Calculated properties

When La2SnGe (Pm) is calculated with DFT (r2SCAN), the mass density is 6.553 g/cm3, the mean nearest-neighbour distance is 3.046 Å, the average distance from Sn to its 9 nearest neighbors is 3.237 Å and the average distance from Ge to its 9 nearest neighbors is 3.231 Å. We ran MEAM (force field) on A15 iron (under biaxial strain of +1.2% in the (001) plane) (remark: without LO-TO splitting) and found that its highest-frequency Γ mode without LO–TO splitting is 387 cm-1. We ran PET-OMat-S (machine-learned potential) on SnGeSi4 (P3m1) (at 1 GPa) and found that its orientation-averaged phonon thermal conductivity at 300 K is 37.47 W m-1 K-1, its κ_lat ⊥ c at 300 K is 43.74 W m-1 K-1, its κL,c(300 K) is 24.93 W m-1 K-1 and its isotropic average of the lattice thermal conductivity tensor at 300 K in the absence of isotopic disorder is 42.84 W m-1 K-1. When Mg2NiAu (Fm-3m) is calculated with hybrid DFT (HSE06), the K0 is 91 GPa. We ran DFT (PBEsol) on Sn2Cd3STe4 (R3m) (remark: without LO-TO splitting) and found that its highest-frequency Γ mode without LO–TO splitting is 240 cm-1. Measurements on BaIn2O4 (P21/c) find a volume of 14.68 Å³/atom (diffraction). We ran DFT (PBEsol) on BaIn2O4 (I41/amd) and found that its volume is 16 Å^3/atom. We ran MACE-MPA-0+D3(BJ) (machine-learned potential) on NdHI2 (P63/mmc) (+2.25% [11-20]/[0001] shear strain) and found that its total energy per atom referenced to zero strain is 0.327 meV atom⁻¹ and its shear stress is 0.166 GPa. When In2PSb (P3m1) is calculated with DFT (PBEsol), the C44 is 19.50 GPa, the Hill-averaged Poisson ratio is 0.306, the calculated Vickers hardness (empirical relation) is 3.468 GPa, the longitudinal sound speed in the polycrystalline material is 3.926 km/s, the vt (polycrystal) is 2.076 km/s and the elastic Debye temperature θD is 222.9 K. When WCuNi2 (I-4m2) is calculated with PET-OMat-S (machine-learned potential), the heat of formation is 0.1 eV atom⁻¹. When Hf2Sn (P63/mmc) is calculated with HISS (remark: without LO-TO splitting), the highest-frequency Γ mode without LO–TO splitting is 187 cm-1. We ran HSE06+D3(BJ) on TiSnTe4 (P3m1) (lattice fixed to that of ZrSnTe4) and found that its theoretical electronic band gap is 0.0 eV. We ran MACE-MPA-0 (machine-learned potential) on RuNi2Si3 (P4/mmm) and found that its Voigt–Reuss–Hill shear modulus is 54.03 GPa, its polycrystalline Young's modulus (Hill) is 149.7 GPa, its C11 is 304.4 GPa, its C12 is 174.5 GPa, its C13 is 178.9 GPa and its C33 is 286.6 GPa. When Hf2PdAg (Fm-3m) is calculated with DFT (r2SCAN), the mass density is 12.62 g/cm3, the mean nearest-neighbour distance is 2.901 Å, the lattice constant a is 6.699 Å and the average nearest-neighbor distance at the 8-coordinate Hf site is 2.901 Å. We ran hybrid DFT (HSE06) on ZrCuAl (P-6m2) and found that its density of states within about 0.4 eV of the Fermi energy is 0.473 states/eV per atom and its highest zone-center phonon frequency of the computed cell is 342.5 cm-1. We ran DFT (r2SCAN) on Co3Ag2Ni3 (P3m1) and found that its density of states within about 0.2 eV of the Fermi energy is 0.926 states/eV per atom, its spin polarization near the Fermi level is -69.87 % and its largest atomic spin magnetic moment is 2.069 μB. When BaCaCu (P4/nmm) is calculated with DFT (r2SCAN), the product of resistivity and electron mean free path along the c direction is 21.79 10⁻¹⁶ Ω m². We ran PET-OMat-S (machine-learned potential) on GeSnS2 (C2/m) and found that its wavenumber of the lowest-lying optical phonon at the Brillouin zone centre (negative if imaginary) is -88.68 cm-1. We ran DFT (PBEsol) on CuGeTe (Pmn21) and found that its density of states within about 0.2 eV of the Fermi energy is 0.469 states/eV per atom, its free-carrier plasma energy averaged over all directions is 5.050 eV and its bulk resistivity × MFP, directional mean is 12.83 10⁻¹⁶ Ω m². When CaCuAgIn (F-43m) is calculated with r2SCAN+SOC, the volume is 20 Å^3/atom. When Cu6InSn (P-6m2) is calculated with DFT (PBEsol), the volume is 14 Å^3/atom. We ran PET-OMAD-S+D3(BJ) (machine-learned potential) on LaTeO (I4/mmm) and found that its Voigt–Reuss–Hill shear modulus is 30.35 GPa, its polycrystalline Young's modulus (Hill) is 77.68 GPa, its C11 is 113.5 GPa, its C12 is 50.51 GPa, its C13 is 18.77 GPa and its C33 is 126.6 GPa. When TiMoWAl (P4mm) is calculated with BEEF-vdW (remark: without LO-TO splitting), the highest-frequency Γ mode without LO–TO splitting is 320 cm-1. We ran hybrid DFT (HSE06) on Y2BiO2 (I4/mmm) and found that its density of states within about 0.2 eV of the Fermi energy is 0.098 states/eV per atom. When BeHgGeTe4 (I-4) is calculated with HISS, the theoretical direct gap Eg,dir is 1.461 eV, the directional harmonic mean hole mass ⟨1/mh*⟩⁻¹ is 0.219 m0, the Voigt–Reuss–Hill shear modulus is 22.81 GPa, the polycrystalline Young's modulus (Hill) is 56.99 GPa, the C11 is 56.68 GPa and the C12 is 24.15 GPa.